gadolinium molybdate in Pba2, No. 32; DFT-HSE06; calculated min. direct gap 5.11 eV; calculated band gap including spin-orbit coupling 5.09 eV
ZnHfCl6 in P-31c, No. 163; DFT-HSE06; calculated min. direct gap 5.14 eV
defect chalcopyrite HgIn2Te4 in I-4, No. 82; DFT-HSE06; calculated min. direct gap 1.30 eV; calculated band gap including spin-orbit coupling 0.99 eV [experimental value: band gap = 0.86 eV (defect chalcopyrite (uncertain), 298 K), band gap = 0.86 eV]
BaSnS3 in Pnma, No. 62; HSE06+D3; calculated min. direct gap 1.97 eV; calculated band gap including spin-orbit coupling 1.73 eV; D_calc 5.00 g cm⁻³; ΔE vs. competing phases -31 meV/atom [experimental value: BaSnS3 (monoclinic): density = 4.14 g/cm³ (experimental)]
ordered Ta0.5Nb0.5ON in C2/m, No. 12; DFT-HSE06; calculated min. direct gap 3.14 eV
Na2CrF4 in P2_1/c, No. 14; r2SCANh; calculated min. direct gap 3.30 eV; D_calc 3.29 g cm⁻³; ΔE vs. competing phases 54 meV/atom
NdHf2F11 in Ibam, No. 72; DFT-HSE06 (remark: 4f levels left out); calculated min. direct gap 8.98 eV
InSI in Pmmn; DFT-HSE06; calculated min. direct gap 2.30 eV
Mg2Al2Se5 in P-3m1, No. 164; DFT-HSE06; calculated min. direct gap 2.14 eV
ordered Ga0.75Al0.25N in Pm, No. 6; DFT-HSE06; calculated min. direct gap 3.73 eV; calculated band gap including spin-orbit coupling 3.73 eV; D_calc 5.45 g cm⁻³; ΔE vs. competing phases 4 meV/atom [experimental value: Ga0.75Al0.25N (alloy, amorphous): optical gap = 4.1 eV (film, from transmission cutoff near 300 nm, UV-visible transmission); Ga0.75Al0.25N (alloy, P63mc): band gap = 3.95 eV (film, 106 nm, 300 K, spectroscopic ellipsometry)]
α-silver aluminum oxide; DFT-HSE06; calculated min. direct gap 4.14 eV
cubic perovskite BTO; DFT-r2SCAN; calculated min. direct gap 2.28 eV [experimental value: band gap = 3.41 eV (thermal gap from high-temperature equilibrium conductivity (above 600 C), conductivity minimum vs PO2)]